Q: What does HSE06 give for CaHg<sub>2</sub>Se<sub>3</sub> (Imm2)?
A: The calculated least direct gap is 1.24 eV.

Task: estimate the r²SCAN result for Cl<sub>6</sub>ScV (P-31c).
Answer: density 2.47 g/cm³, energy above competing phases 9 meV/atom and cohesive energy 4.09 eV/atom

Q: What does a learned potential, at 300 K with vibrations, on a structure that the potential relaxed and DFT didn't give for Ba2ZnO3 (C2/c)?
A: The volume at 300 K with vibrations by a learned potential is 17.40 Å³ per atom.
In the lab, Ba2ZnO3 (C2/c) shows a volume of 17.36 Å³/atom (diffraction).

Q: What does Boltzmann equation in PET-MAD, on a structure that the potential relaxed and DFT didn't give for BiO<sub>2</sub> (C2/c) (temperature: 300, grain: 20)?
A: The mean lattice thermal conductivity at 300 K by the Boltzmann equation in a learned potential is 4.62 W/(m K), the lattice thermal conductivity in its best direction at 300 K by the Boltzmann equation in a learned potential is 6.33 W/(m K), the lattice thermal conductivity in its worst direction at 300 K by the Boltzmann equation in a learned potential is 3.43 W/(m K), the ratio of the best direction's lattice thermal conductivity to the worst's at 300 K by the Boltzmann equation in a learned potential is 1.84, the mean lattice thermal conductivity with one isotope of each element at 300 K by the Boltzmann equation in a learned potential is 4.62 W/(m K) and the mean width of the phonons, as a share of their frequency, at 300 K by the Boltzmann equation in a learned potential is 2.11 %.

Q: What does r²SCAN give for the (100) surface of periclase (MgO)?
A: The ionization potential is 5.4 eV.
When it is measured, the ionisation energy is 6.7 eV (rock-salt, (100) face).

Task: estimate the r²SCAN result for ZnAlBS4 (I-4).
Answer: formation energy -0.9 eV/atom

Task: estimate the r2SCAN+rVV10 result for ordered Mg<sub>0.75</sub>Zn<sub>0.25</sub>Te (I-42m).
Answer: shear modulus 15 GPa and Young's modulus 41 GPa

Q: What does r²SCAN give for Ag<sub>2</sub>CaTe<sub>2</sub> (P-3m1)?
A: The density is 6.15 g/cm³, the energy above competing phases is 15 meV/atom and the cohesive energy is 3.29 eV/atom.

Task: estimate the r2SCAN, quasi-harmonic to first order result for Co<sub>3</sub>NiSi<sub>8</sub> (Pm-3m).
Answer: mean linear thermal expansion at 300 K by r2SCAN 8.1 10⁻⁶/K, mean linear thermal expansion from 300 to 1000 K by r2SCAN 9.3 10⁻⁶/K, mean Grüneisen parameter at 300 K by r2SCAN 1.66 and thermal pressure coefficient at 300 K by r2SCAN 4.59 MPa/K

Q: What does DD-r2SCANH with spin-orbit coupling give for BaGe4O9 (P321)?
A: The excess of the least direct gap over the band gap by DD-r2SCANH is 0.00 eV.

Task: estimate the r²SCAN result for Ru<sub>2</sub>ScTa (Fm-3m).
Answer: strongest Raman line above 50 cm⁻¹ 222 cm⁻¹ and highest vibration at Γ, without the longitudinal shift 276 cm⁻¹

Q: What does r²SCAN give for Ca3Ag2Ge (P-3m1)?
A: The volume is 24 Å³/atom.